First-principles data

* orthorhombic Fe2 Ni3 Pt3 [Pmm2], (001) plane strained biaxially by +1.6%: DFT-PBE net moment 1.17 μB/atom
* Bi2 Sb2 Se1 Te5, 2D sheet: hybrid DFT (HSE06) calculated band gap 1.18 eV
* orthorhombic Br2 Pb1 [Cmce], (001) plane strained biaxially by -1%: GW (G0W0@LDA) calculated smallest direct gap 3.805 eV; vs experimental value: unstrained Br2 Pb1 (Pnma): optical gap 3.93 eV (8 K, two-photon excitation spectroscopy)
* orthorhombic O4 Si1 Sn1 [Cmmm], +2% biaxial (001) strain at constant perpendicular cell length: DFT-PBEsol lowest optical phonon at the zone centre (negative if imaginary) 155.0 cm⁻¹, mean electronic relative permittivity 4.243, long-wavelength refractive index (mean over directions) 2.060